compound  space group  case  theory  remark  result  experiment
Cr2C  Pbcn  (110) surface  DFT-r2SCAN  -  surface energy γ 2.60 J/m^2  -
Tl3BiO3  R3  -  DFT-r2SCAN  -  heat of formation -0.81 eV per atom  -
Sm2CuFeO6 (samarium copper iron oxide)  No. 14  -  r2SCAN+U  4f moments left out  total magnetic moment per atom 0.30 μB/atom  -
D03 FeCo3  -  (331) surface  DFT-r2SCAN  -  workfunction 4.52 eV  -
fergusonite YNbO4  No. 15  -  DFT-HSE06  -  calculated minimum direct band gap 5.38 eV; calculated band gap with SOC 5.22 eV  band gap 4.55 eV (monoclinic fergusonite, powder, UV-vis diffuse reflectance)
Nb2PbC (niobium lead carbide)  No. 194  -  DFT-r2SCAN  -  mass per unit volume 10.09 g/cm³; cohesive energy per atom 6.18 eV per atom; DOS at the Fermi level 0.447 per eV per atom  -
Ca3LaBiTe3 (calcium lanthanum bismuth telluride)  No. 123  -  DFT-r2SCAN  -  V/N 33.9 Å^3/atom  -
Li2CuPO4  No. 31  -  r2SCAN+U  -  total magnetic moment per atom 0.00 μB/atom  -
BeGaNS  No. 156  -  DFT-r2SCAN  -  V/N 12.7 Å^3/atom  -
Ag2CdSiTeS3  No. 8  -  DFT-r2SCAN  -  heat of formation -0.46 eV per atom  -
Zr6CCl12  No. 148  -  DFT-r2SCAN  -  heat of formation -1.96 eV per atom  -
GaSiCN  No. 156  -  DFT-r2SCAN  -  electronic contribution to the dielectric constant from r2SCAN 5.89  -